Simulation summary

When rhombohedral CdCu4S5 (space group R3m, rhombohedral) is calculated with GGA-PBEsol, the heat of formation is -0.24 eV atom⁻¹. We ran WC on CoMgCr4O8 (space group F-43m) (remark: not the ground state) and found that its maximum site-projected spin moment is 2.310 μ_B. We ran optB86b-vdW on cristobalite-type AsBO4 (ε_biax = -3% in the (001) plane) and found that its elastic strain energy is 4.487 meV atom⁻¹ and its avg. in-plane stress (+ = tension) is -1.811 GPa. When tetragonal CNNbZr (space group P4/mmm, tetragonal) (-1.5% axial strain in the [001] direction) is calculated with GGA-PBEsol, the lowest optical-branch frequency at the BZ center (negative for an imaginary mode) is 205.6 1/cm. When monoclinic AsGa2In2N3 (space group Pm, monoclinic) (+0.75% axial strain in the [100] direction) is calculated with PET-OMAD-S (machine-learned potential), the atomic volume is 15.9 Å³/atom. We ran TPSS on tetragonal ordered Mn3In0.5Ga0.5C (space group P4/mmm, tetragonal) (ε_biax = -1.5% in the (001) plane) and found that its near-Fermi-level density of states (DOS, window half-width ≈ 0.2 eV) is 0.614 states/eV per atom, its spin polarisation in the vicinity of the Fermi level is -49.24 % and its maximum site-projected spin moment is 2.742 μ_B. When tetragonal Cl4NRe (space group I4, tetragonal) (+0.8% axial strain in the [001] direction) is calculated with r2SCAN+rVV10, the theoretical Eg is 1.09 eV. When orthorhombic Ni3Pd (space group Cmmm, orthorhombic) (at 16 GPa) is calculated with WC (remark: doubtful: the average over energy may be far from the value at the Fermi level itself, and can even change the other way), the near-Fermi-level density of states (DOS, window half-width ≈ 0.2 eV) is 1.409 states/eV per atom. When trigonal Al2GaSb3 (space group P3m1, trigonal) is calculated with PBE+D3(BJ)-ATM+SOC, the atomic volume is 29.1 Å³/atom. When VMoP2 (space group P-6m2) is calculated with MACE-MPA-0 (machine-learned potential), the atomic volume is 13.8 Å³/atom. In experiments on O3TiZn (R3c), a = 5.095, c = 13.718 Å (LiNbO3 type). In experiments on O3TiZn (R-3), the density is 5.12 g/cm³ (298 K). When LiNbO3-type O3TiZn (space group R3c, rhombohedral) is calculated with GGA-PBEsol, the D_calc is 5.239 g/cm³, the average nearest-neighbor distance is 1.892 angstrom, the unit-cell edge length a is 5.079 angstrom, the cell parameter along the c axis is 13.73 angstrom and the shortest Zn nearest-neighbor distance is 2.010 angstrom. We ran GGA-PBE on cubic LaPt2Ti (space group Fm-3m, cubic) (remark: not the ground state; without LO-TO splitting) and found that its highest optical phonon frequency at Γ is 151 1/cm. When orthorhombic CHf2N2V (space group Imm2, orthorhombic) is calculated with r²SCAN (remark: not the ground state; doubtful), the atomic volume is 11.0 Å³/atom. We ran GGA-PBEsol on hexagonal ordered Ga0.25Sc0.75N (space group P-6m2, hexagonal) (remark: without LO-TO splitting) and found that its highest optical phonon frequency at Γ is 654 1/cm. When monoclinic MoN2Nb (space group Cm, monoclinic) (ε_biax = -2% in the (001) plane) is calculated with PET-MAD-S 1.6 (machine-learned potential), the atomic volume is 10.2 Å³/atom. We ran WC on Zr2FeB2 (space group P4/mbm) and found that its net magnetic moment μ is 0.05 μB/atom. When tetragonal ordered Zn0.5Hg0.5Te (space group P-4m2, tetragonal) (ε_biax = +0.5% in the (001) plane) is calculated with Stillinger-Weber (force field), the atomic volume is 31.0 Å³/atom. When monoclinic InSe4V (space group P2_1/c, monoclinic) (ferromagnetic (001) planes stacked antiferromagnetically) is calculated with DFT-LDA, the net magnetic moment μ is 0.00 μB/atom. In the lab, Br8Nb3 (R-3m) shows a volume of 25.64 Å³/atom (diffraction). When β-Br8Nb3 is calculated with PBE+D3(BJ), the atomic volume is 25.2 Å³/atom. When orthorhombic ordered GeS0.25Se0.25Te0.5 (space group Pmm2, orthorhombic) is calculated with PET-OMat-S (machine-learned potential), the atomic volume is 25.4 Å³/atom. We ran PBE+rVV10L on rock-salt SiC (space group Fm-3m) (remark: doubtful: it includes the strain energy of another functional's geometry) and found that its energy difference ΔE with respect to the R3m phase is 716.2 meV atom⁻¹. We ran HSEsol on monoclinic ordered CsFeCl1.5I1.5 (space group Cm, monoclinic) and found that its maximum site-projected spin moment is 3.641 μ_B. When rutile-type O2W (ε_biax = +1.6% in the (001) plane) is calculated with SCAN, the theoretical Eg is 0.00 eV. When CuFe (space group P-6m2) (-3% biaxial strain in the (10-10) plane) is calculated with r²SCAN, the atomic volume is 11.4 Å³/atom. We ran GGA-PBE on monoclinic Co2Mn3Pt5 (space group P2/m, monoclinic) (+2.25% [001]/[010] shear strain) and found that its near-Fermi-level density of states (DOS, window half-width ≈ 0.2 eV) is 0.826 states/eV per atom, its spin polarisation in the vicinity of the Fermi level is -18.19 %, its maximum site-projected spin moment is 3.632 μ_B, its elastic strain energy is 1.720 meV atom⁻¹ and its shear stress τ is 1.719 GPa. We ran PBE+D3(BJ) on cubic HgLi3 (space group Fm-3m, cubic) and found that its theoretical Eg is 0.00 eV. When orthorhombic ordered Mg0.4Zn0.6O (space group Imm2, orthorhombic) (ε_biax = -1.5% in the (010) plane) is calculated with GGA-PBEsol, the atomic volume is 11.7 Å³/atom. We ran PET-OMAD-S (machine-learned potential) on hexagonal ordered Ta0.5Nb0.5N (space group P-6m2, hexagonal) (ε_biax = +1% in the (0001) plane) and found that its atomic volume is 10.6 Å³/atom. We ran GGA-PBE on tetragonal GeScY (space group I4/mmm, tetragonal) (remark: without LO-TO splitting) and found that its highest optical phonon frequency at Γ is 243 1/cm. When AlAs (uniaxial [001] strain of +4.5%, laterally clamped) is calculated with r²SCAN, the elastic strain energy is 16.49 meV atom⁻¹ and the tension-positive uniaxial stress is 5.106 GPa. We ran r²SCAN on rhombohedral Sb2Ti3W3 (space group R32, rhombohedral) and found that its heat of formation is -0.16 eV atom⁻¹. When tetragonal BiO6ScSr2 (space group P4/mmm, tetragonal) is calculated with GGA-PBE (remark: doubtful: it includes the strain energy of another functional's geometry), the heat of formation is -2.40 eV atom⁻¹.